DFT results

With MACE-MPA-0 (machine-learned potential), we obtain for Hg2SSe (P-4m2) (+1% biaxial strain in (001), no Poisson relaxation) (remark: without LO-TO splitting) a top zone-centre optical mode of 197 1/cm. Calculations on SiGe3 (P3m1) with PBE (remark: doubtful: the gap is so narrow that the bands may be crossed or inverted) yield a calculated smallest direct gap of 0.142 eV. With WC, we obtain for cubic RuSrO3 a mean density of states in a window of roughly ±0.2 eV centred on EF of 0.554 states/eV per atom, a spin polarisation in the vicinity of the Fermi level of 6.07 % and a maximum local spin moment of 1.007 μB. Experiment gives RuSrO3 (Pnma) an ordered moment of 1.4 μB (for Ru, at a low temperature, by neutron diffraction, on a powder). With rSCAN, we obtain for CuAu-ordered AlGaAs2 a calculated smallest direct gap of 1.313 eV. With r2SCAN, we obtain for AlInP2 (P-4m2) ((001) biaxial strain, ε = -0.8%) a lowest q = 0 optical phonon frequency ν_opt (minus sign if imaginary) of 105.9 1/cm. With PBEsol, we obtain for TiAg2BaSe4 (I222) ((010) biaxial strain, ε = -2%) an a of 6.482 Å, a length of lattice vector b of 7.686 Å, a unit cell dimension c of 8.219 Å, a volumetric mass density of 5.814 g/cm^3, an average nearest-neighbor distance of 2.545 Å and a min. Se–1NN distance of 2.397 Å. With LDA, we obtain for Ta3SbO10 (Pmm2) a CBM effective mass of 0.61 m_e. Calculations on CaIrO3-type Ga2O3 (Cmcm) with r2SCAN (remark: doubtful: it includes the strain energy of another functional's geometry) yield a formation energy from the elements of -1.81 eV/atom. In the lab, Ga2O3 (monoclinic, C2/m) shows a formation enthalpy of -1089.1 kJ/mol (298 K). With PBEsol, we obtain for InAlAsBi (Pmm2) (under +2.4% shear between [010] and [001]) an E_strain of 1.496 meV per atom and a shear stress τ of 0.687 GPa. Calculations on Ge2Si5C5 (Cm) (under +1.12% shear between [010] and [100]) with rVV10 yield a mean density of states in a window of roughly ±0.4 eV centred on EF of 0.140 states/eV per atom, an E_strain of 0.023 meV per atom and a shear stress τ of 0.044 GPa. Calculations on β-InSe ((0001) biaxial strain, ε = +0.5%) with PBE+D3(BJ) yield an a of 4.047 Å, a unit cell dimension c of 16.68 Å, a volumetric mass density of 5.440 g/cm^3, an average nearest-neighbor distance of 2.663 Å, a min. Se–1NN distance of 2.663 Å and a longest Se bond length in the first coordination shell of 2.663 Å. In the lab, unstrained InSe (P63/mmc) shows a = 4, c = 16.62 Å (powder, X-ray diffraction). In the lab, unstrained InSe (hexagonal, P63/mmc) shows a density of 5.55 g/cm³. Calculations on Pd2Pt2Fe3Mn (Pmmm) (uniaxial strain ∥ [100]: +2.4%) with PBEsol yield an a of 3.739 Å, a length of lattice vector b of 3.837 Å, a unit cell dimension c of 7.539 Å, a volumetric mass density of 12.68 g/cm^3, an average nearest-neighbor distance of 2.621 Å and a min. Mn–1NN distance of 2.593 Å. Calculations on hexagonal Laves phase Fe2Hf (at the lattice parameters of TiFe2) with PBE yield a magnetic moment of 0.84 μ_B/atom. Experimentally, unstrained Fe2Hf (MgCu2 type, Fd-3m) has a saturation moment per atom of 0.973 μB. With HSE06, we obtain for LaScO3 (R32) a calculated smallest direct gap of 5.675 eV. When LaScO3 (Pnma) is measured, the band gap is 6.0 eV (onset of optical conductivity). Calculations on VNbO4 (P-421m) (on the lattice of TaNbO4) with LAK yield a magnetic moment of 0.33 μ_B/atom. Calculations on TiZrO4 (Cmmm) with rigid-ion Morse (force field) yield an atomic volume of 11.6 Å³ per atom.